First-principles data

[MACE-MPA-0 (machine-learned potential)] Ni2GeSi [Pmm2]: cell volume per atom = 12.4 Å³ per atom
[DFT-PBEsol] Au4Ga2Sn4BiSb [P-42m]: cell volume per atom = 23.9 Å³ per atom
[rev-vdW-DF2] iron selenide (FeSe) [P4/nmm] (remark: doubtful): cell volume per atom = 18.2 Å³ per atom [lab value: volume = 19.66 Å³/atom (295 K, diffraction)]
[DFT-PBE] Al4SbAs3 [P-43m]: cell volume per atom = 25.1 Å³ per atom
[MACE-MPA-0 (machine-learned potential)] Mg4SnSi [P4/mmm]: cell volume per atom = 23.7 Å³ per atom
[DFT-PBE] YMn6Sn2Si2Ge2 [P6/mmm]: cell volume per atom = 15.2 Å³ per atom
[MACE-MPA-0 (machine-learned potential)] hexagonal lutetium oxide: cell volume per atom = 12.7 Å³ per atom [lab value: Lu2O3 (I213): volume = 13.94 Å³/atom (diffraction)]
[MACE-MPA-0 (machine-learned potential)] Hf4TiSnSiGeO16 [Pmmm]: cell volume per atom = 11.4 Å³ per atom
[DFT-PBE] Ni8GeSi7 [Pm]: cell volume per atom = 12.4 Å³ per atom
[DFT-PBEsol] Pd6SiGe2 [P-6]: cell volume per atom = 14.5 Å³ per atom
[WC] HfTi3S2O6 [C2/m]: cell volume per atom = 12.6 Å³ per atom
[DFT-PBE] InAl5N6 [Cm]: cell volume per atom = 11.5 Å³ per atom
[PBE+D3(BJ)] HfPtSe2Te2 [Pm]: cell volume per atom = 24.4 Å³ per atom
[PET-OMAD-S (machine-learned potential)] zinc-blende ZnSe [F-43m]: cell volume per atom = 22.4 Å³ per atom [lab value: volume = 22.76 Å³/atom (diffraction)]
[MACE-MPA-0 (machine-learned potential)] Co4HfZrSi4 [Cmmm]: cell volume per atom = 13.5 Å³ per atom
[PBE+D3(BJ)] PtSTe [P-3m1]: cell volume per atom = 20.1 Å³ per atom